formula; space group; method; volume [Å³ per atom]; measured
MgCdSn2P4; I-4; DFT (r2SCAN); 25.2; -
BaCd₂; #74; r2SCAN+rVV10; 31.0; -
BaGa(BO₃)F₂; #176; r2SCAN+rVV10; 12.2; volume 12.54 Å³/atom (diffraction)
scandium thiophosphate (ScPS₄); #2; r2SCAN+rVV10; 22.0; -
Zr₂Co₂Zn; #71; DFT (r2SCAN); 15.8; -
TaPd₄Au₄; #139; DFT (r2SCAN); 16.2; -
chalcopyrite MgSnAs2; I-42d; HSEsol; 27.0; -
Y₃GaTe₂; #139; DFT (r2SCAN); 28.5; -
BaCdO2; Pnma; r2SCANh; 16.8; volume 16.86 Å³/atom (diffraction)
Rb2PbO3; Cmc21; r2SCAN+rVV10; 20.0; volume 20.34 Å³/atom (diffraction)
dirhodium phosphide (Rh₂P); #225; DFT (r2SCAN); 13.9; volume 13.85 Å³/atom (diffraction)
RbYCdS3; Cmcm; r2SCAN+rVV10; 26.7; -